- monoclinic gadolinium sodium indium sulfide (Gd₃Na₂InS₆) in C2/m, #12: SevenNet-0 (machine-learned potential) (remark: without LO-TO splitting) highest phonon wavenumber at q = 0 (without LO–TO splitting) 260 cm^-1
- AlB2-type TiB2 in P6/mmm: r2SCAN+rVV10 N(E) within ~0.4 eV of E_F 0.135 states/eV per atom
- monoclinic magnesium mercury oxide (Mg₅HgO₆) in C2/m, #12: PBEsol mean atomic volume 10.3 Å³ per atom
- orthorhombic AuBiOTe in Cmme, #67, at 1.5 gigapascals: HSE06 cell length a 5.711 angstrom, b lattice parameter 5.764 angstrom, c-axis length 10.34 angstrom, calculated density 10.73 g cm⁻³, average nearest-neighbor distance 2.508 angstrom, distance from oxygen to the closest atom in its first coordination shell 2.357 angstrom
- tetragonal Hf-Mn-Au compound Hf₂MnAu in P4/mmm, #123: HSE12s c13 130.1 GPa, c33 212.1 GPa, c44 95.98 GPa, Hill-averaged Poisson ratio 0.295, polycrystalline longitudinal sound velocity 4.258 km s⁻¹, transverse sound velocity v_t of the polycrystalline aggregate 2.296 km s⁻¹
- rhombohedral BAl₆N₆As in R3m, #160: HSE06 N(E) within ~0.4 eV of E_F 0.042 states/eV per atom
- tetragonal Ag-Cu compound AgCu in P4/nmm, #129: r2SCAN N(E) within ~0.2 eV of E_F 0.271 states/eV per atom, avg. Fermi velocity v_F 11.25 10⁵ m/s, direction-averaged ω_p 8.775 eV, ħω_p,ab 8.991 eV, Drude ħω_p (c-axis component) 8.326 eV, direction-averaged ρλ 7.979 10⁻¹⁶ Ω m²
- hexagonal lithium calcium scandium fluoride (LiCaScF₆) in P6̄, #174: HSE06 wavenumber of the lowest-lying optical phonon at the Brillouin zone centre (negative if imaginary) -118.1 cm^-1
- tetragonal Zr-Ta-Nb-Ru compound ZrTaNbRu₃ in P4mm, #99: MACE-MPA-0 (machine-learned potential) formation energy from the elements -0.38 eV/atom
- cubic strontium gold antimonide (Sr₂AuSb) in Fm3̄m, #225: HSE06 computed E_g^dir 0.960 eV
- hexagonal zinc molybdenum nitride (ZnMoN₂) in P6₃/mmc, #194: PET-MAD-S 1.6+D3(BJ) (machine-learned potential) c44 79.47 GPa, Hill-averaged Poisson ratio 0.297, polycrystalline longitudinal sound velocity 7.563 km s⁻¹, transverse sound velocity v_t of the polycrystalline aggregate 4.066 km s⁻¹, Θ_D (elastic) 635.5 K
- orthorhombic Mo in Fddd, #70: r2SCAN mean atomic volume 15.9 Å³ per atom [experiment: Mo (Im-3m): volume = 15.58 Å³/atom (diffraction)]
- orthorhombic S in Cmcm, #63: HSE06+D3(BJ) computed E_g 1.68 eV [experiment: S (orthorhombic, Fddd): band gap = 2.6 eV]
- orthorhombic Ta-Ir compound Ta₃Ir₅ in Amm2, #38, at 12 gigapascals: r2SCAN+SOC N(E) within ~0.2 eV of E_F 0.488 states/eV per atom
- rhombohedral Sc₂InBN₄ in R3m, #160: rev-vdW-DF2 m_h* (harmonic average over directions) 0.574 m_e
- tetragonal Sr-Ag-Sn compound SrAgSn₃ in I4mm, #107: rSCAN (remark: doubtful: it includes the strain energy of another functional's geometry) formation energy from the elements -0.32 eV/atom
- YScCSe in P-6m2: HISS (remark: doubtful) computed E_g 0.65 eV
- rhombohedral K₂TlAsCl₆ in R3, #146: AK13 average ε_∞ 2.975, n_avg (long-wavelength limit, mean over directions) 1.725
- CaAlAsO in P63mc: r2SCAN cell length a 3.900 angstrom, c-axis length 11.30 angstrom, calculated density 3.524 g cm⁻³, average nearest-neighbor distance 2.078 angstrom
- trigonal ordered TiS₀.₄Se₁.₂Te₀.₄ in P3m1, #156: r2SCAN+rVV10 bulk modulus B 36 GPa
- OsP4 in C2221: LAK mean atomic volume 15.9 Å³ per atom
- tetragonal barium lead magnesium oxide (BaPb₂MgO) in P4/mmm, #123: HSE06 computed E_g 0.00 eV
- tetragonal Ba-Zn-Cd compound BaZnCd₃ in I4mm, #107: PBEsol formation energy from the elements -0.23 eV/atom
- tetragonal Sr₂ScO₃Cl in P4/nmm, #129: PBEsol (remark: without LO-TO splitting) highest phonon wavenumber at q = 0 (without LO–TO splitting) 650 cm^-1